compound & symmetry & case & experiment & functional & remark & result \\
\hline
Cl & Cmce & +2.25% uniaxial strain along [100] & unstrained Cl (Cmce): volume 28.86 Å³/atom (113 K, diffraction) & HSE06+D3 & - & volume per atom 32.0 A^3/atom \\
rhombohedral Mn$_3$Pt$_2$Fe$_3$ & R$\bar{3}$m, #166 & at 4.5 gigapascals & - & HSE06 & not the ground state & computed E$_g$ 0.00 eV \\
MnCoPd2 & C2/m & - & - & PBEsol & - & computed E$_g$ 0.00 eV \\
trigonal Cs$_6$OSe$_2$ & P$\bar{3}$m1, #164 & at 0.5 gigapascals & - & HSE06 & - & computed E$_g$ 2.85 eV \\